## monoclinic MoSe2 (space group P21/m, #11), 2D sheet, 1L nanosheet
r²SCAN+rVV10 results
remark: doubtful: the k-mesh, or the interpolation on it, may be too coarse
work function: 5.32 eV
observed: MoSe2 (hexagonal monolayer, P63/mmc): work function 4.27 eV (monolayer, 300 K, UPS secondary electron onset)

## marcasite-type RuTe2(100) surface (space group Pnnm, #58), thickness t = 13.4 Å
PBEsol results
work function: 4.55 eV

## V2WTi (space group Fm-3m), (110) surface, 4.3 Å film
PBE results
work function: 4.41 eV

## WMoTe2Se2, 2D sheet
optB88-vdW results
work function: 4.58 eV